Computed values

CuIn4Pd [I422], point defect Va_Cu[0], supercell of 24 atoms
functional: mBEEF
DOS within ~0.4 eV of E_F: 0.400 states/eV per atom

CuHgIS [Pna2_1], (010) slab, 8.3 Å thick layer
functional: HISS
electron affinity: 3.8 eV

ScPd2Ni [P4/mmm], neutral Pd-on-Sc antisite, 32-atom cell, from the pure elements
functional: DFT (r2SCAN)
remark: doubtful: it includes the strain energy of another functional's geometry
defect formation enthalpy ΔH_f: 3.1 eV

silver aluminium sulfide [P3m1]
functional: rSCAN
computed largest gap near E_F: 2.271 eV
computed E_LUMO − E_HOMO: 2.271 eV
experiment: AgAlS2 (I-42d): band gap 3.19 eV (the energy of the direct band-edge exciton, at 300 K, by thermoreflectance spectroscopy, on a single crystal)

Hg5MgSeTe5 [P1]
functional: SCAN+rVV10
computed E_LUMO − E_HOMO: 0.000 eV

LaSiZn [P-6m2], point defect Ag_Zn, sublattice concentration 1/8
functional: DFT (r2SCAN)
DOS within ~0.4 eV of E_F: 0.597 states/eV per atom

N2NaTa [I-42d], (110) slab, 7.5 Å thick layer
functional: hybrid DFT (HSE06)
electron affinity: 2.5 eV

HfO4Zn2 [Pbam]
functional: DFT (PBEsol)
lowest zone-centre optic mode frequency (negative when imaginary): 45.00 cm⁻¹
orientationally averaged electronic relative permittivity ε_r,∞: 4.643
optical absorption threshold at 10 per micron: 4.141 eV
reflectivity at 589 nm: 15.09 %
refractive index n (λ = 589 nm): 2.270
extinction coefficient at 589 nm: 0.000